DFT results

## AgHS (space group No. 198)
HSE06 results
calculated band gap E<sub>g</sub>: 2.8 eV

## CsSbZn (space group No. 187)
HSE06 results
calculated band gap E<sub>g</sub>: 1.2 eV

## hexagonal perovskite Ba<sub>5</sub>O<sub>15</sub>Ta<sub>4</sub>
r2SCANh results
V/N: 14 A^3/atom
experiment: volume = 14.29 Å³/atom (298 K, diffraction)

## As<sub>5</sub>LiO<sub>12</sub> (space group No. 11)
r2SCANh results
net spin moment: 0.0 μB/atom

## CMgN<sub>2</sub> (space group No. 166)
r2SCAN, on the structure from r2SCAN results
r2SCAN electronic dielectric constant ε<sub>∞</sub>: 3.21

## LaZn (space group No. 62)
r²SCAN results
theoretical density: 6.44 g/cm3
energy relative to the most stable decomposition products: 30 meV atom⁻¹
E<sub>coh</sub>: 3.00 eV atom⁻¹
total density of states (TDOS) at E<sub>F</sub>: 0.59 per eV per atom

## Cl<sub>5</sub>Sn<sub>2</sub>Tl (space group No. 140)
r2SCAN+rVV10 results
calculated band gap E<sub>g</sub>: 3.2 eV

## F<sub>7</sub>V<sub>2</sub> (space group No. 74)
r2SCAN+rVV10 results
theoretical density: 3.22 g/cm3
energy relative to the most stable decomposition products: 16 meV atom⁻¹
E<sub>coh</sub>: 4.98 eV atom⁻¹

## Bi<sub>2</sub>Rb<sub>2</sub>Se<sub>6</sub>Zr (space group No. 162)
r2SCAN+rVV10 results
calculated band gap E<sub>g</sub>: 1.8 eV

## IrLuSe<sub>3</sub> (space group No. 62)
r²SCAN results
calculated band gap E<sub>g</sub>: 1.1 eV

## CoF<sub>6</sub>Hf (space group No. 2)
PBEsol+U+V (U and V by linear response) results
PBEsol+U+V max. site moment: 2.65 Bohr magnetons

## Cl<sub>6</sub>ReV (space group No. 162)
HSE06 results
V/N: 31 A^3/atom